{"formula": "rocksalt magnesium sulfide", "sg": "Fm-3m", "xc": "HSE06@PBE", "calculated bandgap energy [eV]": 3.90}
{"formula": "Pd2TeSe3", "sg": "P2_1", "case": "(100) facet, 6.1 Å film", "xc": "PBE", "CBM depth below vacuum [eV]": 4.31}
{"formula": "β-tin silicon", "sg": "I4_1/amd", "case": "(001) facet, 4.0 Å film", "xc": "BLYP", "electronic density of states near the Fermi level (within about 0.4 eV) [states/eV per atom]": 0.453}
{"formula": "zinc-blende HgSe", "sg": "F-43m", "case": "(110) surface, 8.7 Å film", "xc": "r²SCAN", "surface energy per unit area [J/m^2]": 0.16}
{"formula": "GeSi2", "sg": "C2/m", "xc": "MACE-MPA-0 (machine-learned potential)", "ΔEf [eV/atom]": 0.02}
{"formula": "PdAl2", "sg": "Fm-3m", "case": "(111) surface, 17.2 Å film", "xc": "LDA (VWN)", "electronic density of states near the Fermi level (within about 0.2 eV) [states/eV per atom]": 0.394}
{"formula": "α-cristobalite silica", "case": "(100) facet, 5.0 Å film", "xc": "r²SCAN+D3(BJ)", "CBM depth below vacuum [eV]": 2.45, "measured": "SiO2 (amorphous): electron affinity = 0.9 eV (300 K, approximate)"}
{"formula": "W3Mo5", "sg": "Pmmm", "case": "neutral Mo vacancy (site 2 of 4), 32-atom cell, W-rich", "xc": "r²SCAN", "remark": "doubtful: it includes the strain energy of another functional's geometry", "formation enthalpy [eV]": 3.56}
{"formula": "NiPt3As8", "sg": "R-3", "xc": "PBEsol", "volume [Å³ per atom]": 17.3}
{"formula": "Ni3Sn2Bi2", "sg": "C2/m", "xc": "PBEsol", "ΔEf [eV/atom]": -0.12}
{"formula": "monoclinic zirconia", "case": "(010) facet, 10.4 Å film", "xc": "HSE06@PBE", "IP [eV]": 4.77}
{"formula": "Zn3S2Se", "sg": "Cc", "case": "(010) facet, 17.2 Å film", "xc": "LDA", "average nearest-neighbor distance [angstrom]": 2.287, "slab thickness between the outermost nuclei [angstrom]": 15.62, "shortest interatomic contact [angstrom]": 2.217}
{"formula": "GeBi2S2Te2", "case": "P substituting for S (6-fold site) in a sheet, 1 in 8", "xc": "PBEsol", "energy of substitution [eV]": 1.22}
{"formula": "Mg2SiGeO6", "sg": "R3", "xc": "rigid-ion Morse (force field)", "θD from elastic constants [K]": 714.0}
{"formula": "Sn2CGe", "sg": "P-4m2", "case": "P substituting for Ge, 1 in 8", "xc": "r²SCAN", "electronic density of states near the Fermi level (within about 0.4 eV) [states/eV per atom]": 0.135}
{"formula": "InGaPSb", "sg": "R3m", "xc": "PET-OMAD-S (machine-learned potential)", "ΔEf [eV/atom]": -0.06}
{"formula": "Cd3SeTe2", "sg": "Imm2", "case": "(010) facet, 6.7 Å film", "xc": "HSE06@PBE", "calculated direct band gap [eV]": 2.187}
{"formula": "In3Al2GaP3As3", "sg": "Cm", "xc": "PBEsol", "unit-cell parameter a [angstrom]": 7.078, "cell parameter along the b axis [angstrom]": 12.26, "cell length c [angstrom]": 7.065, "density ρ [g/cm^3]": 4.516, "average nearest-neighbor distance [angstrom]": 2.428, "lattice angle β of the conventional cell [deg]": 109.5}
{"formula": "As2Se3 (arsenic triselenide)", "case": "Se-site Sb (Sb_{Se}) (site 3 of 3) in a sheet, 1 in 18", "xc": "PBE", "unit-cell parameter a [angstrom]": 3.752, "cell parameter along the b axis [angstrom]": 9.725, "separation of the outermost nuclei along the surface normal [angstrom]": 5.902, "doped-site bond distance d_avg, averaged over the 3 nearest neighbours [angstrom]": 2.749, "relative change in area per atom [%]": -0.555}
{"formula": "InI (indium(I) iodide)", "sg": "Cmcm", "xc": "rev-vdW-DF2", "unit-cell parameter a [angstrom]": 4.786, "cell parameter along the b axis [angstrom]": 12.79, "cell length c [angstrom]": 4.840, "density ρ [g/cm^3]": 5.420, "average nearest-neighbor distance [angstrom]": 3.253, "avg. interlayer spacing [angstrom]": 6.395, "measured": "a = 4.75, b = 12.76, c = 4.91 Å (diffraction, on the paper's own axes), density = 5.31 g/cm³ (orthorhombic, 298 K)"}
{"formula": "MgCdZn2O4", "sg": "P3m1", "case": "neutral Zn vacancy (V_{Zn}) (site 4 of 4), 48-atom cell", "xc": "PBE", "remark": "doubtful: the moment doesn't fit the electron count, so bands are partly filled on this k-mesh", "calculated maximum bandgap in the neighbourhood of the Fermi energy [eV]": 0.368, "calculated HOMO-LUMO gap [eV]": 0.000}
{"formula": "PdNi3", "sg": "P2_1/m", "case": "(010) facet, 3.6 Å film", "xc": "PBEsol", "average nearest-neighbor distance [angstrom]": 2.373, "slab thickness between the outermost nuclei [angstrom]": 1.990, "shortest interatomic contact [angstrom]": 2.321}
{"formula": "NbSi3C4", "sg": "R3m", "case": "neutral Si vacancy (V_{Si}) (site 1 of 3), 32-atom cell", "xc": "GFN1-xTB (tight binding)", "remark": "doubtful: the average over energy may be far from the value at the Fermi level itself, and can even change the other way", "electronic density of states near the Fermi level (within about 0.4 eV) [states/eV per atom]": 0.503}
{"formula": "CdZn5S6", "sg": "P3m1", "xc": "LDA", "modulus of rigidity (Hill average) [GPa]": 32.10, "Hill Young's modulus EH [GPa]": 85.12, "single-crystal elastic constant C11 [GPa]": 124.3, "single-crystal elastic constant C12 [GPa]": 61.70, "single-crystal elastic constant C13 [GPa]": 51.51, "single-crystal elastic constant C33 [GPa]": 158.0}